First-principles data

Compound, Space group, experiment, Theory, Volume [Å³/atom]
Pd-Ag compound Pd₄Ag, R3̄m, -, EAM (force field), 15
ordered PbS₀.₅Se₀.₅, Fmmm, -, r2SCAN meta-GGA, 28
Fe-Co-Pt-Ni compound FeCoPt₄Ni₆, Immm, -, DFT (PBEsol), 12
CoGe₂ (cobalt germanide), Fm3̄m, -, r2SCAN+rVV10, 14
Ba₂Sn₃O₈ (barium tin oxide), C2/m, -, MACE-MPA-0 (machine-learned potential), 17
LuOF, R-3m, -, r2SCAN+rVV10, 12
BiTeSe₄, P2/m, -, r2SCAN+D3(BJ), 28
Co-Pt-Ni compound Co₄PtNi₂, Cm, -, PET-OMat-S (machine-learned potential), 12
SnGe₄S₂Te₃, R3m, -, PET-OMAD-S (machine-learned potential), 24
eta-Sn₄Au, Ccce, Sn4Au (Aea2): volume 24.84 Å³/atom (diffraction), DFT (PBEsol), 25
Fe₃PtN (iron platinum nitride), Pm3̄m, -, DFT (PBEsol), 11
Ti-Nb-Ni compound Ti₄Nb₂Ni₉, Cm, -, r2SCAN+rVV10, 13
rutile TiO₂, P4₂/mnm, volume 10.40 Å³/atom (diffraction), r2SCAN meta-GGA, 10
Ag4Cu3Ni2, C2/m, -, EAM (force field), 14
TiRb₂Br₂Cl₄, I4/mmm, -, DFT-LDA, 26
Sr-Pt-In compound SrPtIn, P6̄2m, -, r2SCAN meta-GGA, 24
L12 Rh₃Ti, -, volume 13.96 Å³/atom (diffraction), optPBE-vdW, 14
AuAlSe₂ (gold aluminum selenide), C2/m, -, MACE-MPA-0 (machine-learned potential), 24
Ti-Ta-Sn compound Ti₃TaSn₂, P3̄m1, -, DFT (PBEsol), 18
Rb₂Li₂PbO₄ (rubidium lithium lead oxide), C2/m, -, r2SCAN meta-GGA, 14
Zn₄HgSe₂S₂Te, Pm, -, DFT (PBEsol), 23
NbSi (niobium silicide), P2₁3, -, r2SCAN+rVV10, 16
Zr-Cu-Sn compound ZrCuSn, Pnma, -, r2SCAN meta-GGA, 19
Zn₂PBr, I4̄2d, -, PBE0-1/3, 24
VCo2NiSi5, Imm2, -, r2SCAN meta-GGA, 13
LaPdGaAl2, Imm2, -, DFT (PBEsol), 20
Ag₂SiS₃, P2₁/c, -, r2SCAN meta-GGA, 21
GaAlRu₈TaZr₅, P2/m, -, PET-OMat-S (machine-learned potential), 16
HgCu₂SiTeS₃, Cm, -, DFT (PBEsol), 21
BiIn₃Sb₂S₆, Cm, -, rVV10, 27
Sc-Au-Ag compound ScAuAg, P4/mmm, -, DFT (PBEsol), 18
Hf-Cr-Sn-Pb compound Hf₆CrSnPb, P6̄, -, OFR2, 21